| Compound | Symmetry | experiment | Method | Remark | Result |
|---|---|---|---|---|---|
| TlPb2BiSe4 | R-3m | - | HSE06+D3 | without spin-orbit coupling | theoretical bandgap energy 0.0 eV |
| KBiTeSe | R3m | - | HSE | - | theoretical smallest direct gap 1.97 eV |
| Nb2V4O9 | Pbcn | - | r2SCAN+DMFT at 600 K with no U on the anions, paramagnetic, at long wavelengths | - | static electronic refractive index (DFT+DMFT) 2.36 |
| MgNiPd2O6 | Cmmm | - | Meep, on r2SCAN+U with the gap of HSE06 | - | extinction ratio of the wire grid at 365 nm 28.8 dB; wire-grid polarizer transmittance at 365 nm 65 % |
| Ge4Si5O18 | C2/c | - | HSE | - | theoretical smallest direct gap 5.89 eV |
| MgAl2Zr7N11 | Cm | - | r²SCAN | - | ρ 5.67 g cm⁻³; energy above the lowest-energy combination of other phases 66 meV per atom; atomization energy per atom 6.55 eV per atom; density of states at the Fermi energy 0.18 per eV per atom |
| LiRh2Ga3 | P-3m1 | - | GGA-PBEsol | - | ρ 8.74 g cm⁻³; energy above the lowest-energy combination of other phases 14 meV per atom; density of states at the Fermi energy 0.36 per eV per atom |
| NdSe2 | P21/c | - | HSE | 4f levels left out | theoretical bandgap energy 0.4 eV |
| Rh2Ir | I41/amd | - | r²SCAN | - | width of the hyperbolic energy window 0.00 eV; chroma C* 3; lightness in CIE L*a*b* colour space 92; colour coordinate a* -1; b* 2; plasma energy (minimum over polarisation directions) 8.14 eV |
| eta-AuSn4 | Ccce | AuSn4 (Aea2): volume = 24.84 Å³/atom (diffraction) | r²SCAN | - | volume per atom 25 Å3/atom |
| LiGa2SnSb | P-4m2 | - | r²SCAN | - | shear elastic modulus 35 GPa; E 84 GPa |
| CsKAl2O4 | Pca21 | - | r²SCAN | - | net spin moment 0.0 μB/atom |